Calculated properties

According to SCAN, L12 Pt3Sn (space group Pm-3m) (at 9 GPa) has a cell volume per atom of 15.3 Å³ per atom. When Pt3Sn (Pm-3m) at ambient pressure is measured, the volume is 16.00 Å³/atom (diffraction).
According to DFT-r2SCAN, diyttrium carbide (Y2C) (space group R-3m, rhombohedral) (+3% uniaxial strain along [0001]) has a resistivity–mean free path product in the basal plane of 15.29 10⁻¹⁶ Ω m², a product of resistivity and electron mean free path along the c direction of 52.30 10⁻¹⁶ Ω m², a strain energy per atom of 6.885 meV atom⁻¹ and a uniaxial stress (+ tensile, − compressive) of 2.984 GPa.
At the DFT-r2SCAN level, RuWTiC (space group P-6m2, hexagonal) (on the lattice of TiWAlC) shows a density of states within about 0.2 eV of the Fermi energy of 0.526 states/eV per atom.
At the HSE06@PBE level, CsBr2F (space group P4/mmm) (+3% biaxial strain in the (001) plane, other dimensions held) shows a theoretical E_g of 3.14 eV.
According to DFT-PBEsol, CaF2-type platinum dialuminide (+3% biaxial strain in the (110) plane) (remark: doubtful) has a strain energy per atom of 13.40 meV atom⁻¹.
At the vdW-DF-cx level, La2Se2S (space group P-3m1, trigonal) (remark: doubtful: it relaxed to a cell whose proportions differ from the given one's by over 8%) shows an electron effective mass of 0.41 m_0.
At the MACE-MPA-0 (machine-learned potential) level, ZrNbC2 (space group P4/nmm) (2 + 2 superlattice) shows an arithmetic mean of the Voigt and Reuss shear moduli of 179.9 GPa, a VRH-averaged elastic modulus E of 447.1 GPa, a VRH Poisson's ratio of 0.243, a polycrystalline P-wave velocity of 8.669 km/s, a shear sound speed (polycrystalline) of 5.053 km/s and a Θ_D (elastic) of 723.6 K. In the lab, Zr0.5Nb0.5C (alloy, Fm-3m) shows a Young's modulus of 451 GPa (before irradiation).
According to DFT-PBEsol, hexagonal lithium phosphide (space group P6_3/mmc, hexagonal) has a softest optical mode frequency at q = 0 (negative if unstable) of 127.4 cm⁻¹, an isotropic average of the lattice thermal conductivity tensor at 300 K of 3.176 W/m·K, a κ_L perpendicular to c at 300 K of 3.231 W/m·K, a lattice thermal conductivity in the c direction at 300 K of 3.068 W/m·K and a Tr(κ_L)/3 at 300 K with zero isotopic mass variance of 3.196 W/m·K.
According to PET-OMAD-S (machine-learned potential), A15-type V3Ge (remark: without LO-TO splitting) has a top zone-centre optical mode of 266 cm⁻¹.
According to DFT (LDA), HfF2 (space group I4/mmm, tetragonal) has a density of states within about 0.2 eV of the Fermi energy of 0.544 states/eV per atom and an average Fermi velocity of 3.763 10⁵ m/s.
At the DFT-PBEsol level, NbHfC2 (space group P4/mmm, tetragonal) shows a crystallographic density D_x of 10.60 g/cm³, a mean nearest-neighbour (NN) spacing of 2.253 angstrom, an average bond length from Hf to its 6 closest atoms of 2.262 angstrom and an average bond length from Nb to its 6 closest atoms of 2.262 angstrom.
At the WC level, AlB2-type magnesium diboride (at 20 GPa) shows a softest optical mode frequency at q = 0 (negative if unstable) of 415.5 cm⁻¹.
At the DFT-PBEsol level, tetragonal perovskite lead titanate (+1.6% biaxial strain in the (001) plane) shows a length of lattice vector a of 3.923 angstrom, a crystallographic density D_x of 8.003 g/cm³, a mean nearest-neighbour (NN) spacing of 2.008 angstrom and a minimum first-shell distance around Pb of 2.517 angstrom. Experiment gives unstrained PbTiO3 (P4mm) a density of 7.9 g/cm³ (single crystal). Experiment gives unstrained PbTiO3 (tetragonal, P4mm) a = 3.902, c = 4.147 Å.
According to DFT-PBEsol, Ruddlesden-Popper strontium orthotitanate (at 8 GPa) has a volumetric strain of -4.984 %.
At the DFT-PBEsol level, AlInSb2 (space group P-4m2, tetragonal) (-2.25% biaxial strain in the (001) plane, other dimensions held) shows a mean nearest-neighbour (NN) spacing of 2.675 angstrom, a minimum first-shell distance around In of 2.765 angstrom and a longest center-to-vertex distance in the In coordination polyhedron of 2.765 angstrom.
According to DFT-PBEsol, YCsTe2 (space group R-3m, rhombohedral) has an incompressibility of 30 GPa.
At the DFT (LDA) level, rock-salt magnesium sulfide shows a cell volume per atom of 16.8 Å³ per atom. As measured, MgS (Fm-3m) has a volume of 17.61 Å³/atom (diffraction).
At the DFT-PBE level, alpha-Zr (space group P63/mmc) (at 1.5 GPa) shows a density of states within about 0.2 eV of the Fermi energy of 1.018 states/eV per atom and an average Fermi velocity of 3.303 10⁵ m/s.
According to PBEsol+SOC, half-Heusler NiYSb (at 3 GPa) has a theoretical E_g of 0.29 eV.
At the PBEsol on HSE06 bands+SOC level, AlInP2 (space group P3m1, trigonal) (-4.5% biaxial strain in the (0001) plane) shows an isotropic average of the electron mobility at T = 300 K of 188.7 cm²/Vs, a mean μ_e in the strained plane at 300 K of 164.4 cm²/Vs, a μ_e at 300 K (⊥ strained plane) of 237.1 cm²/Vs, a 300 K hole mobility μ_p, avg. over crystal directions of 181.7 cm²/Vs, a mean in-plane hole mobility at 300 K (plane of strain) of 234.7 cm²/Vs and a 300 K hole mobility in the direction normal to the strained plane of 75.66 cm²/Vs. In the lab, Al0.5In0.5P (alloy, F-43m) shows an electron mobility of 400 cm²/(V s) (1e+17 carriers per cm³, 300 K, n-type, Se-doped).
At the DFT (LDA) level, Ni2LaSi2 (space group I4/mmm, tetragonal) shows a cell volume per atom of 15.5 Å³ per atom.
According to EAM (force field), CsCl-type MgPd (space group Pm-3m) has a cell volume per atom of 18.0 Å³ per atom. In experiments on it, the volume is 15.78 Å³/atom (diffraction).
At the MACE-MPA-0 (machine-learned potential) level, GaScN2 (space group P3m1, trigonal) shows a cell volume per atom of 13.1 Å³ per atom.
At the DFT-PBEsol level, NbTiH4 (space group P4/mmm, tetragonal) shows an incompressibility of 170 GPa.
At the PET-OMAD-S (machine-learned potential) level, GaAl2N3 (space group I-4m2) shows a cell volume per atom of 10.8 Å³ per atom.
At the revPBE level, B3 beryllium sulfide (at 12 GPa) shows a theoretical E_g of 3.03 eV. As measured, BeS (F-43m) at ambient pressure has a band gap of 5.5 eV.
At the PET-OMAD-S+D3(BJ) (machine-learned potential) level, inverse perovskite Sr3NSb (+2.4% biaxial strain in the (111) plane) shows a strain energy per atom of 10.87 meV atom⁻¹ and an average in-plane stress (σ_xx + σ_yy)/2 (tensile > 0) of 2.669 GPa.
At the DFT-PBE level, W2Mo (space group P-3m1) (remark: without LO-TO splitting) shows a top zone-centre optical mode of 224 cm⁻¹.
At the DFT-PBEsol level, rock-salt hafnium nitride shows a crystallographic density D_x of 14.12 g/cm³, a mean nearest-neighbour (NN) spacing of 2.245 angstrom, a length of lattice vector a of 4.490 angstrom and a mean distance d_avg of the 6 nearest atoms from the Hf site of 2.245 angstrom. When it is measured, the density is 13.84 g/cm³ (fcc, theoretical density) and a = 4.52 Å (experimental value quoted from Structure Reports).
According to SCAN, NaNCO (space group R3m, rhombohedral) (at 5 GPa) has an electron effective mass of 0.60 m_0.
According to DFT-PBEsol, TiTaC2 (space group R3m, rhombohedral) has a density of states within about 0.2 eV of the Fermi energy of 0.350 states/eV per atom, an average Fermi velocity of 5.013 10⁵ m/s, a Drude ħω_p (rms average over x, y and z) of 4.401 eV, a ħω_p,ab of 4.290 eV, a bare c-axis plasma frequency ω_p,c of 4.616 eV and a ρ_0λ averaged over transport directions of 13.60 10⁻¹⁶ Ω m².
At the DFT-PBEsol level, zinc-blende BP (space group F-43m) (-1.5% uniaxial strain along [110], other dimensions held) shows a strain energy per atom of 3.434 meV atom⁻¹ and a uniaxial stress (+ tensile, − compressive) of -6.289 GPa.